DFT results

crystal & space group & method & shear modulus μ [GPa] & Young's modulus of elasticity [GPa] & observed \\
\hline
NaTiTaSi2O8(SO4) & #9 & DFT-r2SCAN & 52 & 132 & - \\
Zr5NbC5 & #12 & DFT-PBEsol & 147 & 361 & - \\
Zr4GeTe5 & C2/m & r²SCAN+rVV10 & 38 & 93 & - \\
CuV2O6 (copper metavanadate) & #2 & r²SCAN+U & 28 & 69 & - \\
Ti3TaC & #12 & DFT-r2SCAN & 61 & 164 & - \\
TaNb6In & #166 & DFT-r2SCAN & 53 & 144 & - \\
BeB2C2 & #59 & DFT-r2SCAN & 163 & 386 & - \\
PbNb2O6 (lead metaniobate) & #15 & DFT-r2SCAN & 53 & 137 & PbNb2O6 (Amm2): Young's modulus = 62 GPa (298 K, poled ceramic) \\
Li2MgFeSi5O13 & P-1 & DFT-r2SCAN & 48 & 120 & - \\
Hf2Sb3Te & #58 & r²SCAN+rVV10 & 45 & 116 & - \\
GdNi2 & Fd-3m & DFT-r2SCAN & 49 & 131 & - \\
D022 tantalum trialuminide & - & DFT-r2SCAN & 115 & 272 & - \\
Ca4PtO6 & #167 & DFT-r2SCAN & 56 & 145 & - \\
Sc8Se3S4 & #12 & r²SCAN+rVV10 & 48 & 122 & - \\
Tb4Pt3Zn & #6 & DFT-r2SCAN & 31 & 83 & - \\
Li2AgSn2 & #141 & r²SCAN+rVV10 & 24 & 61 & - \\
Na4US5 & #87 & DFT-r2SCAN & 21 & 51 & - \\
PdHf7Zr8O32 & #1 & DFT-r2SCAN & 102 & 261 & - \\
Heusler ScAu2In & - & DFT-PBEsol & 28 & 79 & - \\
MnVO4 & #74 & DFT-r2SCAN & 76 & 189 & - \\
Ca2P2S6 & #14 & DFT-r2SCAN & 20 & 51 & - \\
ScHf3N & #31 & DFT-r2SCAN & 68 & 173 & - \\
BiSbTe & #62 & r²SCAN+rVV10 & 18 & 45 & - \\
KCu4(PO4)3 & #2 & DFT-r2SCAN & 40 & 102 & - \\
zircon-type thulium phosphate & - & DFT-r2SCAN & 76 & 198 & Young's modulus = 162 GPa (polycrystal, 98% dense) \\
CaGa2I6 & #146 & r²SCAN+rVV10 & 7 & 17 & - \\
CoGa7Al24N32 & #8 & DFT-r2SCAN & 124 & 311 & - \\
ScTi3As2 & #107 & DFT-r2SCAN & 75 & 187 & - \\
ZrTaN2 & #123 & r²SCAN+rVV10 & 155 & 399 & - \\
ScTi2Ir2 & I4/mmm & DFT-r2SCAN & 26 & 75 & - \\
2H-YCuO2 & #194 & r²SCAN+U+rVV10 & 35 & 96 & - \\
Li3GaSiO5 & #33 & DFT-r2SCAN & 52 & 131 & - \\